Computed values

## Au6Mg (P4/mmm), In-on-Au substitution (8-fold site), 1-in-24 replacement
r2SCAN results
a: 4.005 Å
c lattice constant: 8.236 Å
mean distance between the dopant and its 8 nearest neighbours: 2.845 Å
change in cell volume per atom: 0.559 %

## β-Mo2HfO8 (C2/c)
HSE06 results
a: 11.33 Å
b lattice parameter: 8.013 Å
c lattice constant: 7.453 Å
observed: a = 11.414, b = 7.91, c = 7.439 Å (powder X-ray diffraction, on the paper's own axes)

## Ti4MoIr3 (I4/mmm)
r2SCAN results
a: 4.404 Å
c lattice constant: 12.32 Å

## Al2In4PAs5 (P3m1)
r2SCAN results
a: 4.180 Å
c lattice constant: 20.67 Å

## Ni5PtFe6 (Cmmm)
r2SCAN results
a: 3.596 Å
b lattice parameter: 10.82 Å
c lattice constant: 7.186 Å

## In4N3P (P3m1)
r2SCAN results
a: 3.676 Å
c lattice constant: 12.16 Å

## AlCuCe (P-62m)
PBEsol results
a: 6.833 Å
c lattice constant: 4.219 Å
observed: a = 7.176, c = 4.198 Å

## Ga2Ni4ZrLa (P-6m2), Fe-on-Ni substitution (10-fold site), x_Fe = 25%
r2SCAN results
a: 4.153 Å
c lattice constant: 8.952 Å
mean distance between the dopant and its 10 nearest neighbours: 2.750 Å
change in cell volume per atom: 3.469 %

## Zr2TiNb2N5 (I4mm), C substituting for N (next to 2 Nb and 4 Zr), 1 in 25
r2SCAN results
a: 3.154 Å
c lattice constant: 22.34 Å
mean distance between the dopant and its 6 nearest neighbours: 2.210 Å
change in cell volume per atom: 0.348 %

## Mg5Rh2Pt (Pbam), Ni substituting for Pt, 1 in 4
r2SCAN results
a: 5.496 Å
b lattice parameter: 10.75 Å
c lattice constant: 4.361 Å
mean distance between the dopant and its 8 nearest neighbours: 2.629 Å
change in cell volume per atom: -0.686 %

## VNICl3, 2D sheet
r2SCAN results
a: 5.937 Å
b lattice parameter: 7.668 Å
distance between the outermost atomic planes: 5.706 Å

## Pb4MgSe5 (C2/m)
r2SCAN results
a: 7.388 Å
b lattice parameter: 4.257 Å
c lattice constant: 17.78 Å

## FeRuCaSi2 (I-4m2), Cu-on-Fe substitution, 1-in-5 replacement
r2SCAN results
a: 4.048 Å
c lattice constant: 9.828 Å
mean distance between the dopant and its 4 nearest neighbours: 2.451 Å
change in cell volume per atom: 0.243 %

## Zn3Mo2O9 (P21/m), W substituting for Mo (site 1 of 2), 1 in 4
r2SCAN results
a: 7.759 Å
b lattice parameter: 7.110 Å
c lattice constant: 8.359 Å
mean distance between the dopant and its 4 nearest neighbours: 1.776 Å
change in cell volume per atom: 0.095 %

## Cd7MgSSe7 (P3m1)
HSE06 results
a: 4.310 Å
c lattice constant: 28.07 Å

## hexagonal WC (P-6m2), Si-on-C substitution, x_Si = 5.56%
r2SCAN results
a: 2.936 Å
c lattice constant: 2.863 Å
mean distance between the dopant and its 6 nearest neighbours: 2.328 Å
change in cell volume per atom: 2.643 %

## SnZr6Mg (P-6m2), Ga-on-Sn substitution, 1-in-6 replacement
r2SCAN results
a: 6.315 Å
c lattice constant: 5.158 Å
mean distance between the dopant and its 12 nearest neighbours: 3.113 Å
change in cell volume per atom: -0.625 %

## Ni3PtCo2Fe2 (Pmm2)
r2SCAN results
a: 3.608 Å
b lattice parameter: 3.620 Å
c lattice constant: 7.104 Å

## Sr2La2O5 (Cmce)
HSE06 results
a: 12.24 Å
b lattice parameter: 6.813 Å
c lattice constant: 6.849 Å
calculated density: 6.199 g cm⁻³
mean nearest-neighbour distance: 2.394 Å
shortest nearest-neighbor distance: 2.336 Å

## Ti2ZrHfAs2 (I4mm)
r2SCAN results
a: 3.763 Å
c lattice constant: 14.81 Å
calculated density: 8.164 g cm⁻³
mean nearest-neighbour distance: 2.703 Å
shortest nearest-neighbor distance: 2.661 Å

## CuYMgP2 (P3m1), Ag-on-Mg substitution, 1-in-9 replacement
r2SCAN results
a: 4.003 Å
c lattice constant: 6.843 Å
mean distance between the dopant and its 4 nearest neighbours: 2.553 Å
change in cell volume per atom: 0.509 %

## ZrTaAlC (P63mc)
r2SCAN results
a: 3.179 Å
c lattice constant: 14.29 Å
calculated density: 8.261 g cm⁻³
mean nearest-neighbour distance: 2.383 Å
shortest nearest-neighbor distance: 2.182 Å

## Al2Nb5TiC4 (P3m1), Zr-on-Nb substitution (site 2 of 5), 1-in-20 replacement
r2SCAN results
a: 3.133 Å
c lattice constant: 19.00 Å
mean distance between the dopant and its 3 nearest neighbours: 2.243 Å
change in cell volume per atom: 0.724 %

## ZnSbN (Cm), Cd substituting for Zn (site 2 of 2), 1 in 10
rVV10 results
a: 8.071 Å
b lattice parameter: 3.382 Å
c lattice constant: 11.01 Å
mean distance between the dopant and its 7 nearest neighbours: 2.976 Å
change in cell volume per atom: 2.369 %

## Bi2CuY (P4/nmm)
r2SCAN results
a: 4.508 Å
c lattice constant: 9.711 Å
calculated density: 9.597 g cm⁻³
mean nearest-neighbour distance: 2.977 Å
shortest nearest-neighbor distance: 2.746 Å

## Mn2SrGe2 (Fmmm)
r2SCAN results
a: 6.131 Å
b lattice parameter: 6.134 Å
c lattice constant: 11.13 Å
calculated density: 5.441 g cm⁻³
mean nearest-neighbour distance: 2.733 Å
average bond length from Ge to its 4 closest atoms: 2.575 Å

## Nb2O3 (R-3)
HSE06 results
a: 8.037 Å
c lattice constant: 14.47 Å
calculated density: 5.756 g cm⁻³
mean nearest-neighbour distance: 2.011 Å
shortest nearest-neighbor distance: 1.890 Å

## MoCuO4-III (P-1), Ru-on-Mo substitution, 1-in-4 replacement
r2SCAN results
remark: not the ground state; doubtful
a: 4.653 Å
b lattice parameter: 4.828 Å
c lattice constant: 5.842 Å
mean distance between the dopant and its 6 nearest neighbours: 1.931 Å
change in cell volume per atom: -2.493 %

## YMgGe (I4/mmm), Sb-on-Ge substitution, 1-in-10 replacement
r2SCAN results
a: 4.203 Å
c lattice constant: 15.31 Å
mean distance between the dopant and its 9 nearest neighbours: 3.065 Å
change in cell volume per atom: 1.320 %

## AlRh2Ti (I4/mmm)
r2SCAN results
a: 4.133 Å
c lattice constant: 6.569 Å
calculated density: 8.308 g cm⁻³
mean nearest-neighbour distance: 2.639 Å
shortest nearest-neighbor distance: 2.639 Å

## Zn3La2Ge (Pmm2)
r2SCAN results
a: 4.232 Å
b lattice parameter: 4.331 Å
c lattice constant: 7.677 Å

## NiY5Se4 (I4/m)
r2SCAN results
a: 9.075 Å
c lattice constant: 5.793 Å
calculated density: 5.702 g cm⁻³
mean nearest-neighbour distance: 2.766 Å
shortest nearest-neighbor distance: 2.658 Å